Q: What does SevenNet-l3i5 (machine-learned potential) give for hafnium diselenide (HfSe2) in R-3m, #166 (remark: doubtful: it includes the strain energy of another functional's geometry)?
A: The formation energy from the elements is -1.3 eV/atom.

Q: What does WC give for silicon carbide (SiC) in P3m1, #156?
A: The mean atomic volume is 11 Å³/atom.
As measured, SiC (R3m) has a volume of 10.33 Å³/atom (diffraction).

Task: estimate the r²SCAN result for AlHfGe in Cmcm, #63 (-1.5% biaxial strain in the (001) plane).
Answer: cell length a 3.784 Å, b-axis length 14.23 Å, c-axis lattice parameter 3.876 Å, density 8.851 g/cc, mean nearest-neighbor separation 2.717 Å and shortest bond length from Hf to its first coordination sphere 2.721 Å

Q: What does GGA-PBEsol give for SnIn3Sc3Se8 in R-3m, #166 (at 2 GPa)?
A: The mean atomic volume is 24 Å³/atom.

Q: What does r²SCAN give for NbHfCaNaO6 in F-43m, #216 (on the lattice of NaSrHfNbO6)?
A: The theoretical direct band gap is 2.977 eV.

Q: What does WC give for BaLuTe2F in P4/mmm?
A: The Hill shear modulus is 31.24 GPa, the polycrystalline Young's modulus (Hill) is 78.54 GPa, the elastic constant C11 is 118.2 GPa, the elastic constant C12 is 26.68 GPa and the elastic constant C13 is 13.88 GPa.

Q: What does r²SCAN give for ordered BeGeP1.5As0.5 in C2, #5?
A: The polycrystalline shear wave velocity is 4.207 km s⁻¹ and the elastic-constant Debye temperature T_D is 527.1 K.

Task: estimate the rVV10 result for BiSb3P4Te4 in P1, #1 (remark: without LO-TO splitting).
Answer: highest Γ-point phonon frequency 376 cm^-1

Q: What does vdW-DF2 give for IrMnLiO6 in P312, #149 (remark: doubtful)?
A: The DOS within ~0.4 eV of E_F is 0.549 states/eV per atom, the near-E_F spin polarization is -4.03 % and the maximum spin magnetic moment on a single atom is 2.318 Bohr magnetons.

Q: What does revTPSS give for Ru2MoNb3 in P4/mmm, #123 (-1.5% uniaxial strain along [001])?
A: The mean atomic volume is 16 Å³/atom.

Task: estimate the r²SCAN result for cesium hexafluorosilicate (Cs2SiF6) in Fm-3m, #225 (on the lattice of Cs2GeF6) (remark: without LO-TO splitting).
Answer: highest Γ-point phonon frequency 717 cm^-1
In the lab, unstrained Cs2SiF6 (Fm-3m) shows a highest zone-centre phonon of 723 cm⁻¹ (powder, infrared absorption in Nujol mull).

Task: estimate the GGA-PBEsol result for BiOsSr2O6 in R-3, #148.
Answer: formation energy from the elements -1.9 eV/atom

Q: What does GGA-PBEsol give for AgLaSb in P6_3/mmc, #194?
A: The bulk modulus K is 69 GPa.

Task: estimate the PET-MAD-S 1.6 (machine-learned potential) result for Ba2Ca2Hg4BiSb3 in Cm.
Answer: mean atomic volume 31 Å³/atom

Task: estimate the HSE result for BiSrPbSbO6 in F-43m, #216.
Answer: mean atomic volume 15 Å³/atom

Task: estimate the r²SCAN result for SnRh6Cr in P4/mmm, #123.
Answer: theoretical energy gap 0.0 eV

Task: estimate the r2SCAN+D3(BJ) result for AsS in P-3m1.
Answer: formation energy from the elements -0.1 eV/atom
When AsS (realgar (α), P21/c) is measured, the formation enthalpy is -34.5 kJ/mol, or -0.179 eV/atom (298 K).

Q: What does r2SCAN+rVV10 give for SnTiZrS6 in P3m1, #156?
A: The formation energy from the elements is -1.3 eV/atom.

Task: estimate the GGA-PBEsol result for Rh6CrY in P4/mmm, #123 (on the lattice of YCrPt6).
Answer: mean nearest-neighbor separation 2.686 Å and ⟨d⟩ from the Rh site to its 12 NNs 2.808 Å

Q: What does mBEEF give for Sn6N6TeS2 in P-31m, #162?
A: The theoretical energy gap is 0.0 eV.

Task: estimate the GGA-PBEsol result for Ba2Ca2AsBiS in I4mm (on the lattice of Ba2Ca2SbBiS).
Answer: electron band mass 0.19 m₀

Task: estimate the HSE result for silica (SiO2) in Ama2, #40 (at 12 GPa).
Answer: theoretical direct band gap 8.477 eV
As measured, SiO2 (P42/mnm) at ambient pressure has an optical gap of 8.75 eV (single crystal, 290 K, optical absorption threshold).

Task: estimate the HSE06+D3 result for ordered Zr0.75Ti0.25S2 in R-3m, #166 (at 1 GPa).
Answer: cell length a 7.168 Å, c-axis lattice parameter 17.71 Å, density 3.653 g/cc, mean nearest-neighbor separation 2.477 Å, shortest bond length from Zr to its first coordination sphere 2.532 Å and maximum first-shell bond length around zirconium 2.545 Å

Q: What does r2SCAN-L give for AlTiN2 in Pmmn, #59?
A: The DOS within ~0.4 eV of E_F is 0.336 states/eV per atom.